Ti-Zr-Bi compound TiZrBi (P4/nmm, #129), same cell size and shape as ScZrBi; optB86b-vdW+U+SOC; mean density of states in a window of roughly ±0.2 eV centred on EF 1.460 states/eV per atom
AlB2-type CrB₂, biaxial ε∥ = -1.5%, (0001) plane; PBEsol+SOC; mean density of states in a window of roughly ±0.2 eV centred on EF 0.732 states/eV per atom; largest on-site spin moment 0.747 μ_B; maximum absolute local orbital moment 0.007 μ_B [expt.: unstrained CrB2 (hexagonal C32 (AlB2-type), P6/mmm): ordered moment = 0.5 μB (single crystal, for Cr, neutron scattering)]
Ni-Au-Al compound Ni₃AuAl₂ (P6/mmm, #191); r²SCAN; mean density of states in a window of roughly ±0.2 eV centred on EF 0.638 states/eV per atom
Fe-In compound Fe₅In (Cmmm, #65); GGA-PBEsol; mean density of states in a window of roughly ±0.2 eV centred on EF 0.874 states/eV per atom; spin polarization near the Fermi level -34.60 %; largest on-site spin moment 2.441 μ_B
YScZn6 (P4/mmm); WC; mean density of states in a window of roughly ±0.2 eV centred on EF 0.746 states/eV per atom
manganese copper carbide (Mn₂CuC) (R-3m, #166); optB86b-vdW; mean density of states in a window of roughly ±0.2 eV centred on EF 0.581 states/eV per atom; mean carrier speed at the Fermi energy 2.789 10⁵ m/s; spin polarization near the Fermi level -10.89 %; largest on-site spin moment 2.425 μ_B
bismuth vanadium fluoride (BiVF₆) (Fm-3m, #225); r²SCAN+SOC (remark: doubtful: the average over energy may be far from the value at the Fermi level itself, and can even change the other way); mean density of states in a window of roughly ±0.2 eV centred on EF 1.002 states/eV per atom
barium palladium platinum oxide (BaPdPt₂O₆) (Cmmm, #65), same cell size and shape as SrPdPt₂O₆; SCAN+rVV10; mean density of states in a window of roughly ±0.2 eV centred on EF 0.129 states/eV per atom
Nb₂MnFeIr₂Al₂ (P-4m2, #115), +1.5% equibiaxial strain in (001), other strain components zero; MS1; mean density of states in a window of roughly ±0.2 eV centred on EF 0.191 states/eV per atom; spin polarization near the Fermi level 87.91 %; largest on-site spin moment 1.401 μ_B; energy relative to the unstrained structure 9.912 meV atom⁻¹; mean in-plane stress σ∥ (positive = tensile) 7.486 GPa
Pd3In2 (Fddd); GGA-PBEsol; mean density of states in a window of roughly ±0.2 eV centred on EF 0.375 states/eV per atom
Ti-Al compound Ti₄Al₃ (P6/mmm, #191), uniaxial strain ∥ [11-20]: +1%; r²SCAN; mean density of states in a window of roughly ±0.2 eV centred on EF 0.538 states/eV per atom; energy relative to the unstrained structure 1.270 meV atom⁻¹; σ_uniaxial (tensile > 0) 2.471 GPa
WOBr₃ (C2/m, #12); rev-vdW-DF2; mean density of states in a window of roughly ±0.2 eV centred on EF 0.957 states/eV per atom
Zr-Au compound ZrAu₃ (Pmmn, #59), biaxial ε∥ = +1.5%, (010) plane; LDA; mean density of states in a window of roughly ±0.2 eV centred on EF 0.528 states/eV per atom
Sn2Te3 (R-3m), +1.5% biaxial strain in the (0001) plane; r²SCAN+rVV10 (remark: doubtful: it relaxed to a cell whose proportions differ from the given one's by over 8%); mean density of states in a window of roughly ±0.2 eV centred on EF 0.209 states/eV per atom; energy relative to the unstrained structure 3.639 meV atom⁻¹; mean in-plane stress σ∥ (positive = tensile) 1.123 GPa
Ni-Cu-Al compound NiCuAl₂ (Imm2, #44), biaxial ε∥ = +2%, (001) plane; AM05; mean density of states in a window of roughly ±0.2 eV centred on EF 0.397 states/eV per atom; mean carrier speed at the Fermi energy 6.414 10⁵ m/s
Ti-Co compound TiCo₇ (P-6m2, #187); PBEsol+SOC (remark: doubtful); mean density of states in a window of roughly ±0.2 eV centred on EF 1.119 states/eV per atom; largest on-site spin moment 1.408 μ_B; maximum absolute local orbital moment 0.065 μ_B